When Ba1 Cs1 In1 Te3 (Cmcm) is calculated with HSE06, the calculated E_g^dir is 1.51 eV.
We ran HSEsol on Cl3 Cs1 Ge1 (Pm) and found that its calculated E_g^dir is 4.71 eV, its density is 3.04 g/cm³ and its E_compound − E_competing phases is 6 meV per atom. Experimentally, Cl3 Cs1 Ge1 (hexagonal) has a density of 3.15 g/cm³ (298 K).
We ran r2SCAN+U on MgNiSiO4 (Imma) and found that its calculated E_g^dir is 3.91 eV.
We ran r2SCAN+rVV10 on Rb3Cu2Cl7 (Ccce) and found that its calculated E_g^dir is 0.75 eV.
When Na2Lu2FeO5 (P1) is calculated with r2SCAN+U, the calculated E_g^dir is 1.44 eV.
We ran r2SCAN on F6 Mg1 Mn2 (C2/m) and found that its calculated E_g^dir is 3.11 eV.
When Rb2FeF6 (I4/mmm) is calculated with r2SCAN+U, the calculated E_g^dir is 0.69 eV.
When Cu2 Mg1 Te2 (P-3m1) is calculated with HSE06, the calculated E_g^dir is 1.88 eV.
We ran optB86b-vdW on Bi1 Po1 Se2 Y1 (R3m) and found that its calculated E_g^dir is 0.66 eV.
We ran r2SCAN+rVV10 on Cs1 N2 Ta1 (I-42d) and found that its calculated E_g^dir is 2.69 eV. Experimentally, Cs1 N2 Ta1 (Fd-3m) has a band gap of 2.2 eV (powder, diffuse reflectance).
We ran HSE06 on Cl4 Cu1 In1 (P-42c) and found that its calculated E_g^dir is 2.89 eV.
When Lu2 O4 Sr1 (Cmcm) is calculated with HSE06, the calculated E_g^dir is 4.85 eV, the density is 8.39 g/cm³ and the E_compound − E_competing phases is 32 meV per atom.
When Bi1 Na1 O6 Tc2 (R3) is calculated with HSE06, the calculated E_g^dir is 2.34 eV.
We ran HSE06 on Bi1 Br3 Hg3 (P31m) and found that its calculated E_g^dir is 2.38 eV.
When CsMnFeTe3 (C2221) is calculated with HSE06, the calculated E_g^dir is 1.27 eV.
When Hg3 S1 Se3 Tl2 (C2) is calculated with HSE06, the calculated E_g^dir is 2.12 eV.
When BaFe2O4 (I-4) is calculated with r2SCAN+U, the calculated E_g^dir is 3.34 eV.
We ran r2SCANh on olivine-type Ca2SnS4 and found that its calculated E_g^dir is 3.51 eV and its density is 2.89 g/cm³. In experiments on Ca2SnS4 (Pnma), the density is 2.9256 g/cm³ (orthorhombic, calculated from X-ray cell).
When Al2 Mg1 S4 (I-4) is calculated with HSE06, the calculated E_g^dir is 4.47 eV. Experimentally, Al2 Mg1 S4 (Pnma) has a band gap of 4.14 eV (single crystal, 300 K, optical energy gap).
We ran HSE06 on Cs2SnI2Cl2 (I4/mmm) and found that its calculated E_g^dir is 2.18 eV, its density is 3.84 g/cm³ and its E_compound − E_competing phases is -8 meV per atom. As measured, Cs2SnI2Cl2 (I4/mmm) has an optical gap of 2.62 eV (powder, diffuse reflectance).
We ran HSE06 on Ag1 Al2 Cl7 (P2/c) and found that its calculated E_g^dir is 5.41 eV.
When In1 K1 Sn2 (C222_1) is calculated with HSE06, the calculated E_g^dir is 0.87 eV.
We ran r2SCAN on B1 Na3 O3 (R-3c) and found that its calculated E_g^dir is 2.80 eV.
When As1 Cr1 O4 (Cmcm) is calculated with r2SCAN+U, the calculated E_g^dir is 2.53 eV.